{"compound": "Li2MnN2", "space_group": "P-3m1, No. 164", "system": "uniaxial [1-100] strain of +1.5%", "method": "PBEsol", "net spin moment [μB/atom]": 0.60}
{"compound": "W3Mo3B2P2", "space_group": "Amm2, No. 38", "method": "PET-MAD-S 1.6 (machine-learned potential)", "K0 [GPa]": 274}
{"compound": "Fe5Co4Pd", "space_group": "P4/m", "system": "-2.4% uniaxial strain along [110], other dimensions held", "method": "EAM (force field)", "strain energy Es [meV per atom]": 5.696, "longitudinal stress in uniaxial tension (+) or compression (−) [GPa]": -6.668}
{"compound": "Mg2VFeO5", "space_group": "C2, No. 5", "method": "r²SCAN", "largest atomic spin magnetic moment [Bohr magnetons]": 4.020}
{"compound": "epsilon-FeSi", "space_group": "P2_13, No. 198", "method": "WC", "formation energy [eV/atom]": -0.57, "experiment": "formation enthalpy = -78.8 kJ/mol (298.15 K)"}
{"compound": "CsCl-type AuMg", "method": "PBE", "V/N [Å^3/atom]": 18.1, "experiment": "volume = 17.31 Å³/atom (diffraction)"}
{"compound": "Be2Ir4GaAl", "space_group": "R-3m, No. 166", "system": "ε_biax = -0.8% in the (0001) plane", "method": "PBEsol", "V/N [Å^3/atom]": 12.1}
{"compound": "Ga2AlBAs4", "space_group": "P3m1, No. 156", "method": "PET-OMAD-S (machine-learned potential)", "V/N [Å^3/atom]": 20.4}